{"formula": "Nb6WSi", "sg": "Pm-3", "case": "on the lattice of V6WSi", "xc": "SevenNet-0 (machine-learned potential)", "compression modulus [GPa]": 564}
{"formula": "PtNi6Au", "sg": "P4/mmm", "xc": "DFT (r2SCAN)", "net magnetic moment μ [μB/atom]": 0.61}
{"formula": "La2Y2In2O", "sg": "I4/mmm", "xc": "hybrid DFT (HSE06)", "compression modulus [GPa]": 62}
{"formula": "europium", "sg": "P6_3/mmc", "xc": "DFT (PBEsol)", "net magnetic moment μ [μB/atom]": 7.52}
{"formula": "Ga6O", "sg": "R-3m", "xc": "DFT (PBEsol)", "lowest optical phonon frequency at Γ (imaginary shown as negative) [cm-1]": 48.24}
{"formula": "MgZnS2", "sg": "Pmc2_1", "xc": "DFT (PBEsol)", "atomic volume [Å^3/atom]": 20.9}
{"formula": "gallium(II) bromide", "sg": "C2/m", "xc": "LAK", "average electron effective mass [m₀]": 0.42}
{"formula": "LuNiIn2", "sg": "Cmcm", "xc": "PET-OMat-S (machine-learned potential)", "G_Hill [GPa]": 33.82, "Hill-averaged Young's modulus [GPa]": 89.26, "Poisson's ratio ν_H in the Hill approximation": 0.320, "longitudinal wave velocity of the polycrystalline aggregate [km s⁻¹]": 3.670, "transverse acoustic velocity v_T in polycrystalline form [km s⁻¹]": 1.889, "Debye temperature from elastic wave velocities [K]": 230.9}
{"formula": "Al2InAs3", "sg": "Cmc2_1", "case": "+1.5% uniaxial strain along [001], other dimensions held", "xc": "MACE-MPA-0 (machine-learned potential)", "strain-induced change in total energy [meV/atom]": 2.311, "σ_uniaxial (tensile > 0) [GPa]": 1.931}
{"formula": "Ti5Zr", "sg": "Amm2", "case": "on the lattice of Ti5Nb", "xc": "vdW-DF-C09", "density of states N(E) averaged over approximately E_F ± 0.2 eV [states/eV per atom]": 1.341}
{"formula": "SrCuSF", "sg": "P4/nmm", "xc": "hybrid DFT (HSE06)", "calculated lowest direct band-gap energy E_dir [eV]": 2.825, "measured": "band gap 3.1 eV"}
{"formula": "cadmium metaborate", "sg": "I4/m", "case": "-2.4% uniaxial strain along [001]", "xc": "hybrid DFT (HSE06)", "average electron effective mass [m₀]": 0.63}